DFT results

* Br$_2$ISc in No. 12, +2.4% equibiaxial strain in (001), other strain components zero: HSE06+D3 calculated E$_{gap}$ 3.74 eV
* HgS$_2$Te$_3$Zn$_4$ in No. 160, biaxially strained by +1% in the (0001) plane: PBE0 calculated E$_{gap}$ 0.98 eV
* AgMg5 in I4/mcm: HSEsol calculated E$_{gap}$ 0.00 eV
* BiFeO$_6$Pb$_2$ in No. 225, keeping the Ba$_2$FeBiO$_6$ lattice: MS-B86bl calculated E$_{gap}$ 0.00 eV
* β-Be$_3$N$_2$: HSE06 calculated E$_{gap}$ 4.66 eV [measured: Be3N2 (Ia-3): band gap 3.8 eV (film, ellipsometry)]
* AlZnZr$_2$ in No. 47: HSE06 calculated E$_{gap}$ 0.00 eV
* SbS in P63mc: HSE06+D3(BJ) calculated E$_{gap}$ 0.00 eV
* AgAlBa$_2$O$_4$ in No. 123: HSEsol calculated E$_{gap}$ 3.03 eV